Computed values

Calculations on dizirconium carbide (Zr2C) (space group P-3m1, trigonal) with OFR2 yield an average volume per atom of 17.1 Å^3/atom.
With DFT-PBEsol, we obtain for BaCd2P2 (space group P-3m1, trigonal) (+3% biaxial strain in the (11-20) plane) an average volume per atom of 25.8 Å^3/atom.
Calculations on La3Ni2C6 (space group I4/mmm, tetragonal) with PET-MAD-S 1.6 (machine-learned potential) yield an average volume per atom of 14.6 Å^3/atom.
With DFT-PBEsol, we obtain for Nb3Cr5C4 (space group P4mm, tetragonal) (spins ferromagnetic) an average volume per atom of 11.0 Å^3/atom.
With DFT-PBEsol, we obtain for Ru5Ir2Si2Ge2 (space group P3m1, trigonal) an average volume per atom of 14.4 Å^3/atom.
Calculations on Pb3Mg3SSe5 (space group P3m1, trigonal) with PET-OMat-S (machine-learned potential) yield an average volume per atom of 24.8 Å^3/atom.
With DFT-PBEsol, we obtain for Co5Pd (space group P-3m1) an average volume per atom of 11.3 Å^3/atom.
With DFT-r2SCAN, we obtain for NbTi2Si2C5 (space group P3m1, trigonal) an average volume per atom of 12.2 Å^3/atom.
Calculations on Nb2TiSiC4 (space group P3m1, trigonal) with DFT-r2SCAN yield an average volume per atom of 12.9 Å^3/atom.
When WSe2 (P63/mmc) at ambient pressure is measured, the volume is 20.15 Å³/atom (diffraction). Calculations on tungsten(IV) selenide (WSe2) (space group P-6m2, hexagonal) (at 2 GPa) with GFN1-xTB (tight binding) yield an average volume per atom of 18.8 Å^3/atom.
Calculations on Al2Se3S2 (space group Cm, monoclinic) with rev-vdW-DF2 yield an average volume per atom of 23.3 Å^3/atom.
Calculations on Zr8Zn4InGa3 (space group Immm, orthorhombic) (-1.5% biaxial strain in the (010) plane) with DFT-PBEsol yield an average volume per atom of 18.1 Å^3/atom.
Calculations on C8H2Cl4O4 (space group C2/m, monoclinic) (at 1.5 GPa) with HSE06+D3 yield an average volume per atom of 13.3 Å^3/atom.
With DFT-PBEsol, we obtain for Co2Ge (space group Pnma) (-0.8% uniaxial strain along [010]) an average volume per atom of 11.1 Å^3/atom.
Calculations on pseudobrookite-type Sc2TiO5 (+0.8% biaxial strain in the (001) plane) with DFT-r2SCAN yield an average volume per atom of 12.7 Å^3/atom.
With DFT-r2SCAN, we obtain for LaRuSbO6 (space group P312, trigonal) an average volume per atom of 13.9 Å^3/atom.
With PET-OMat-S (machine-learned potential), we obtain for NbRuCo2 (space group Amm2) an average volume per atom of 13.1 Å^3/atom.
With EAM (force field), we obtain for FePd2Ag (space group P4/mmm, tetragonal) an average volume per atom of 14.5 Å^3/atom.
Measurements on unstrained NiCO3 (R-3c) find a volume of 9.05 Å³/atom (diffraction). With DFT-r2SCAN, we obtain for NiCO3 (space group R-3c) (+2% uniaxial strain along [1-100]) (remark: not the ground state) an average volume per atom of 9.0 Å^3/atom.
Calculations on Cs2CuSnTeSe3 (space group Cm) with DFT-PBEsol yield an average volume per atom of 32.2 Å^3/atom.
Calculations on Zr3HfCN3 (space group P4/mmm, tetragonal) with DFT-r2SCAN yield an average volume per atom of 12.2 Å^3/atom.
With AM05+U, we obtain for neptunium(III) iodide (NpI3) (space group P63/m, hexagonal) an average volume per atom of 37.8 Å^3/atom.
With DFT-PBEsol, we obtain for Ni5Al6 (space group Immm, orthorhombic) (+2% biaxial strain in the (001) plane) an average volume per atom of 12.8 Å^3/atom.
With r²SCAN+D4, we obtain for Al4SbAs3 (space group Amm2, orthorhombic) an average volume per atom of 24.2 Å^3/atom.